Calculated properties

formula	symmetry	system	theory	volume [Å³ per atom]	measured
cubic Al4RhRu3	Im-3m	-	r²SCAN	13.3	-
orthorhombic EuFe6Ge4Si2	Cmcm	-	PBE+U	13.8	-
Ge2Bi2Te5	Cm	-0.8% biaxial strain in the (001) plane	GGA-PBEsol	31.0	-
monoclinic ordered HgS0.5Se0.5	Cm	-	vdW-DF-C09	27.6	-
L10 FePd	P4/mmm	-	GGA-PBEsol	13.2	-
monoclinic O7Sc2Ti2	C2/m	+0.75% (010) biaxial strain	PET-OMat-S (machine-learned potential)	13.5	-
hexagonal ordered Sn0.5Ge0.5	P63mc	-	PET-MAD-S 1.6 (machine-learned potential)	29.1	-
hcp cobalt	-	-1.2% (0001) biaxial strain	PET-OMat-S (machine-learned potential)	10.6	unstrained Co (P63/mmc): volume 11.08 Å³/atom (diffraction)
CdZn3Se4	P-43m	-	GGA-PBEsol	23.8	-
rhombohedral Au4BaSb2	R-3m	-	GGA-PBE	25.4	-
trigonal Co5Fe2Pt3	P3m1	-	EAM (force field)	12.5	-
tetragonal O6SrTi2Zr	P4/mmm	-	GGA-PBEsol	11.4	-
rhombohedral ordered Ga0.5Al0.5Sb	R3m	-	r²SCAN	29.1	-
2H-tin disulfide	P-3m1	-	PBE+D3(BJ)	22.5	-
orthorhombic HfO8Si2Sn	Pmmm	-	GGA-PBE	10.5	-
cubic rubidium lead iodide	Pm-3m	-	GGA-PBE	52.1	-
trigonal C5Si	P3m1	+0.75% (0001) biaxial strain	PET-OMat-S (machine-learned potential)	7.4	-
cubic gold (Au)	Fm-3m	+1.6% [001] uniaxial strain	EAM (force field)	16.9	unstrained Au (Fm-3m): volume 16.88 Å³/atom (293 K, diffraction)
orthorhombic ordered Sn0.5Ge0.5O2	Cmmm	-0.75% (001) biaxial strain	GGA-PBEsol	10.7	-
cubic ordered InAs0.75P0.25	P-43m	-	LDA	27.0	-
monoclinic C4Nb5TiW2	Pm	-0.8% [001] uniaxial strain	AM05	13.1	-
Li2Fe3TeO8	P63mc	+3% biaxial strain in the (0001) plane	MACE-MPA-0 (machine-learned potential)	11.6	-
tetragonal GeSi5	I-4m2	-	PET-MAD-S 1.6 (machine-learned potential)	20.6	-
tetragonal NiPtSi2	P4mm	+1% [100] uniaxial strain	GGA-PBEsol	12.9	-
cubic FePV	F-43m	-	GGA-PBEsol	12.4	-
cubic BaKNbO6Zr	F-43m	-	SevenNet-0 (machine-learned potential)	14.4	-
hexagonal lithium peroxide (LiO)	P-62m	-	PBEsol+D3	7.9	LiO (P63/mmc): volume 8.47 Å³/atom (diffraction)
orthorhombic-I hafnia	Pbca	-0.8% (100) biaxial strain	GGA-PBEsol	11.2	unstrained HfO2 (Pbca): volume 11.04 Å³/atom (diffraction)
hcp titanium	-	-	GGA-PBEsol	16.7	volume 17.66 Å³/atom (diffraction)
CsK3Hg4Sb4	P2/m	+1.5% uniaxial strain along [100]	PET-OMat-S (machine-learned potential)	38.3	-
tetragonal N3TaW2	I4/mmm	-	GGA-PBEsol	10.5	-
monoclinic As2Ga5P2Sb	Cm	-1.5% (001) biaxial strain	GGA-PBEsol	22.2	-